Calculated properties

## tetragonal YSc3Ge2C (space group P4/mmm)
HSE06 with spin-orbit coupling results
band gap by HSE06 with spin-orbit coupling: 0.00 eV
inversion energy by HSE06 (negative if inverted): -0.30 eV

## tetragonal LaBi2O4Cl (space group P4/mmm)
DFT (r2SCAN) results
magnetic moment: 0.00 μB/atom

## rhombohedral BiBO3 (space group R-3c)
hybrid DFT (HSE06) results
calculated band gap: 3.71 eV

## monoclinic NdGd(BO3)2 (space group P2_1/m)
DFT (r2SCAN) results
formation energy: -3.28 eV/atom

## orthorhombic ScMo2B4 (space group Immm)
DFT (r2SCAN) results
volume: 10.0 Å³/atom

## rhombohedral Li3AlF6 (space group R-3)
DFT (PBEsol) results
remark: without LO-TO splitting
highest zone-center phonon: 580 cm-1

## tetragonal AlAsS4 (space group I-4)
rev-vdW-DF2 results
magnetic moment: 0.00 μB/atom

## monoclinic LiScCl4 (space group P2/m)
r2SCAN+rVV10 results
magnetic moment: 0.00 μB/atom

## orthorhombic ordered Zr0.25Ti0.75H (space group Cmmm)
DFT (PBEsol) results
density: 4.75 g/cm³
states at Fermi level: 0.57 per eV per atom

## triclinic Lu6PtCl10 (space group P-1)
r2SCAN+rVV10 results
formation energy: -2.18 eV/atom

## tetragonal ZrSiSe (space group P4/nmm), wavelength: 633, thickness: 10
PBEsol, from the optical spectrum results
plasma energy of the free electrons: 2.47 eV

## orthorhombic CdAsP (space group I2_12_12_1)
hybrid DFT (HSE06) results
calculated least direct gap: 1.75 eV

## TiS2 (space group P-3m1), wavelength: 633, thickness: 10
r2SCAN, for the best-conducting or the mean polarisation results
photon energy at which transitions between bands give an ε2 of 1 for the best-conducting or the mean polarisation: 0.58 eV

## hexagonal LuPtSi (space group P-6m2), wavelength: 633, thickness: 10
DFT (PBEsol) results
least plasma energy over polarisations: 4.46 eV
ratio of the second-greatest to the greatest of the three principal plasma energies: 0.66
width of the clear window above the lowest plasmon: 0.00 eV
reflectance at 633 nm: 60 %
plasmonic quality −ε1/ε2 at 633 nm: 0.31
lightness L*: 81

## cubic AcB6 (space group Im-3m)
DFT (r2SCAN) results
least plasma energy over polarisations: 6.97 eV
share of sunlight that a flat surface absorbs: 28 %
plasmonic quality −ε1/ε2 at 555 nm: 1.49
reflectance at 555 nm: 76 %
transmittance of daylight through a film 10 nm thick: 36 %
contrast of the reflectance between polarisations at 555 nm: 0 points

## rutile (TiO2)
DFT (r2SCAN) results
remark: without LO-TO splitting
highest zone-center phonon: 811 cm-1
experimental value: highest zone-centre phonon = 826 cm⁻¹ (rutile, Raman)